Computed values

r²SCAN run on K2NiF4-type K2CoF4 finished: maximum magnetic moment on an individual atom = 2.58 Bohr magnetons, magnetization = 0.00 T
r²SCAN run on MnFeCo (Pnma, #62) finished: maximum magnetic moment on an individual atom = 3.42 Bohr magnetons, magnetization = 2.53 T, unsigned degree of spin polarisation at EF = 52 %, ferromagnetic stabilization energy relative to the lowest competing magnetic order = 25 meV per magnetic atom
r2SCAN+U run on Li3CoF6 (C2/m, #12) (remark: the magnetic order is undecided) finished: maximum magnetic moment on an individual atom = 3.18 Bohr magnetons, magnetization = 0.00 T, ferromagnetic stabilization energy relative to the lowest competing magnetic order = 0.0 meV per magnetic atom
r²SCAN run on Li3MnFe4O8 (P1, #1) finished: maximum magnetic moment on an individual atom = 3.60 Bohr magnetons, ferromagnetic stabilization energy relative to the lowest competing magnetic order = -309 meV per magnetic atom
r²SCAN run on SrRu2O6 (P-31m) finished: maximum magnetic moment on an individual atom = 1.41 Bohr magnetons, magnetization = 0.00 T, ferromagnetic stabilization energy relative to the lowest competing magnetic order = -206.7 meV per magnetic atom [experiment: ordered moment = 1.4 μB (for Ru, roughly)]
r2SCAN+U run on K2Co3O5 (Pmmn, #59) (remark: the magnetic order is undecided) finished: maximum magnetic moment on an individual atom = 2.73 Bohr magnetons, magnetization = 0.00 T, ferromagnetic stabilization energy relative to the lowest competing magnetic order = -194 meV per magnetic atom
r²SCAN run on ScFeH4 (P4/mmm, #123) finished: maximum magnetic moment on an individual atom = 2.38 Bohr magnetons, magnetization = 0.00 T, unsigned degree of spin polarisation at EF = 0.0 %, ferromagnetic stabilization energy relative to the lowest competing magnetic order = -291 meV per magnetic atom
r²SCAN run on W3CoB (Cmcm, #63) finished: maximum magnetic moment on an individual atom = 1.58 Bohr magnetons, magnetization = 0.33 T, unsigned degree of spin polarisation at EF = 27 %, ferromagnetic stabilization energy relative to the lowest competing magnetic order = 12 meV per magnetic atom
r²SCAN run on Cu2Fe5S8 (P1) finished: maximum magnetic moment on an individual atom = 3.36 Bohr magnetons, magnetization = 0.16 T, ferromagnetic stabilization energy relative to the lowest competing magnetic order = -418 meV per magnetic atom
r²SCAN run on TmMn6GaGe5 (I-4m2, #119) (remark: 4f moments left out) finished: maximum magnetic moment on an individual atom = 3.71 Bohr magnetons, magnetization = 0.00 T, unsigned degree of spin polarisation at EF = 0.0 %, ferromagnetic stabilization energy relative to the lowest competing magnetic order = -26 meV per magnetic atom
r²SCAN run on CoNi5Pt2 (P4/mmm, #123) finished: maximum magnetic moment on an individual atom = 2.11 Bohr magnetons, magnetization = 0.82 T, unsigned degree of spin polarisation at EF = 69 %, ferromagnetic stabilization energy relative to the lowest competing magnetic order = 37 meV per magnetic atom
r2SCAN+U run on LiAgCuMnO4 (Pm, #6) (remark: the magnetic order is undecided) finished: maximum magnetic moment on an individual atom = 2.64 Bohr magnetons, magnetization = 0.27 T, ferromagnetic stabilization energy relative to the lowest competing magnetic order = -51 meV per magnetic atom
r²SCAN run on Ti16Ge7C6 (P3m1, #156) (remark: the magnetic order is undecided) finished: maximum magnetic moment on an individual atom = 0.07 Bohr magnetons, magnetization = 0.00 T, unsigned degree of spin polarisation at EF = 1 %, ferromagnetic stabilization energy relative to the lowest competing magnetic order = 0.0 meV per magnetic atom
r²SCAN run on NaGdPd2F8 (I422) (remark: the magnetic order is undecided) finished: maximum magnetic moment on an individual atom = 6.88 Bohr magnetons, magnetization = 0.50 T, ferromagnetic stabilization energy relative to the lowest competing magnetic order = 0.0 meV per magnetic atom
r2SCAN+rVV10 run on half-Heusler GdPtBi finished: maximum magnetic moment on an individual atom = 7.05 Bohr magnetons, magnetization = 0.00 T, unsigned degree of spin polarisation at EF = 0.0 %, ferromagnetic stabilization energy relative to the lowest competing magnetic order = -8 meV per magnetic atom [experiment: ordered moment = 7.6 μB (half-Heusler (MgAgAs type), for Gd, 0 K, neutron powder diffraction), saturation moment per atom = 2.167 μB (single crystal, in a saturating field, 1.4 K, high-field magnetisation)]
r²SCAN run on Gd3CuSiS7 (P63, #173) finished: maximum magnetic moment on an individual atom = 6.98 Bohr magnetons, magnetization = 0.00 T, ferromagnetic stabilization energy relative to the lowest competing magnetic order = -1 meV per magnetic atom